Task: estimate the DFT (PBE) result for a (100)-oriented surface of La<sub>4</sub>BiSb (lanthanum bismuth antimonide) (I4mm) (film 7.0 angstroms in thickness).
Answer: E<sub>vac</sub> − E<sub>F</sub> 2.8 eV

Q: What does WC give for a neutral N vacancy (next to 3 Ta and 3 W) in TaW2N3 (P-6m2) (24-atom cell)?
A: The density of electronic states g(E) within roughly 0.4 eV on either side of the Fermi level is 0.391 states/eV per atom.

Task: estimate the SevenNet-0 (machine-learned potential) result for RbBiO<sub>2</sub> (rubidium bismuth oxide) (C2/c).
Answer: volume 23 Å3/atom

Q: What does DFT (PBE) give for intermetallic Fe<sub>2</sub>CoPd (P4/mmm)?
A: The volume is 13 Å3/atom.

Task: estimate the HSE06 hybrid DFT result for a zinc-blende AlN(110) slab (film 6.2 angstroms in thickness).
Answer: computed minimum direct band gap 3.975 eV
In experiments on AlN (F-43m), the smallest direct gap is 5.93 eV (film, spectroscopic ellipsometry).

Task: estimate the RPBE result for an intermetallic RhPt(11-20) slab (R-3m) (film 8.2 angstroms in thickness).
Answer: density of electronic states g(E) within roughly 0.2 eV on either side of the Fermi level 1.798 states/eV per atom

Q: What does DFT (PBEsol) give for an intermetallic CoAl(11-20) slab (R-3m) (film 5.4 angstroms in thickness)?
A: The density of electronic states g(E) within roughly 0.2 eV on either side of the Fermi level is 1.006 states/eV per atom, the spin polarization near the Fermi level is -50.25 % and the maximum atom-resolved spin moment is 1.035 μB.

Q: What does DFT (PBE) give for a fcc Ni(001) slab (film 7.0 angstroms in thickness)?
A: The E<sub>vac</sub> − E<sub>F</sub> is 4.9 eV.
When it is measured, the work function is 5.22 eV ((001) face).

Q: What does r2SCAN+D3(BJ) give for neutral V<sub>In</sub> in InGa<sub>2</sub>AlAs<sub>4</sub> (indium gallium aluminum arsenide) (P-4m2) (64-atom cell, chemical potentials of the pure elements) (remark: doubtful: it includes the strain energy of another functional's geometry)?
A: The formation energy E<sub>f</sub> is 3.5 eV.

Task: estimate the DFT-LDA result for a slab cut parallel to the (0001) plane of intermetallic Ti<sub>3</sub>Pb (~10 Å thick, outermost Pb replaced by Sn).
Answer: net magnetic moment μ 0.1 μB/atom

Task: estimate the DFT (PBE) result for a (11-20)-oriented surface of TaInS<sub>2</sub> (tantalum indium sulfide) (P-6m2) (film 6.7 angstroms in thickness).
Answer: E<sub>vac</sub> − E<sub>F</sub> 4.2 eV

Q: What does PBE+D3(BJ) give for a 2D slab of BiSbTe<sub>3</sub> (P2/m) (1 monolayer) (remark: doubtful)?
A: The cleavage energy E<sub>cl</sub> is 0.4 J m⁻².

Task: estimate the PBE0@PBE result for AlPN2 (C2/m).
Answer: computed electronic band gap 2.9 eV

Task: estimate the PET-OMAD-S (machine-learned potential) result for intermetallic AgCuIn<sub>4</sub> (I422).
Answer: elastic stiffness coefficient c<sub>44</sub> 11.89 GPa

Task: estimate the PET-OMAD-S+D3(BJ) (machine-learned potential) result for rock-salt SrSe (Fm-3m).
Answer: volume 29 Å3/atom
When it is measured, the volume is 30.23 Å³/atom (diffraction).

Task: estimate the HSE06@PBE result for a thortveitite-type In<sub>2</sub>Ge<sub>2</sub>O<sub>7</sub>(110) slab (film 10.5 angstroms in thickness).
Answer: computed minimum direct band gap 3.634 eV
Measurements on bulk In2Ge2O7 (C2/m) find a band gap of 4.43 eV.

Q: What does AM05 give for a neutral S vacancy in BaS2 (C2/c) (24-atom cell, S-rich) (remark: doubtful: it includes the strain energy of another functional's geometry)?
A: The formation energy E<sub>f</sub> is 1.1 eV.

Task: estimate the PET-MAD-S 1.6+D3(BJ) (machine-learned potential) result for TaIrTe4 (Pmn21).
Answer: volume 26 Å3/atom

Q: What does HSE06 hybrid DFT give for ordered Sn<sub>0.375</sub>Si<sub>0.625</sub> (P-43m)?
A: The computed largest gap near E<sub>F</sub> is 1.016 eV and the computed HOMO-LUMO energy gap ΔE<sub>HL</sub> is 1.016 eV.

Q: What does PBE+D3(BJ) give for SeS<sub>2</sub> (C2)?
A: The crystal density is 3.349 g/cm³, the mean NN distance is 2.140 angstrom, the lattice parameter a is 7.588 angstrom, the lattice parameter b is 4.005 angstrom, the cell parameter along the c axis is 4.670 angstrom and the angle between the a and c axes of the conventional cell is 90.79 °.

Task: estimate the DFT (PBE) result for a neutral Cu vacancy in KCuNb2O6 (R32) (40-atom cell).
Answer: average outward displacement of the defect's nearest neighbors 0.302 angstrom and largest host-atom relaxation distance 0.302 angstrom

Task: estimate the PET-OMat-S+D3(BJ) (machine-learned potential) result for ordered GaTe<sub>0.5</sub>Se<sub>0.5</sub> (P3m1).
Answer: bulk elastic modulus 28 GPa

Task: estimate the DFT (PBE) result for Zn<sub>In</sub> (site 8 of 8) in In<sub>8</sub>N<sub>7</sub>As (Cm) (x_Zn = 12.5%).
Answer: lattice parameter a 26.24 angstrom, lattice parameter b 3.547 angstrom, cell parameter along the c axis 6.297 angstrom, avg. dopant–NN distance (4 neighbors) 2.343 angstrom and atomic volume change ΔΩ/Ω<sub>0</sub> 2.433 %

Task: estimate the PBE+D3(BJ) result for a 2D slab of BiTeI (P3m1) (2L).
Answer: cleavage energy E<sub>cl</sub> 0.3 J m⁻²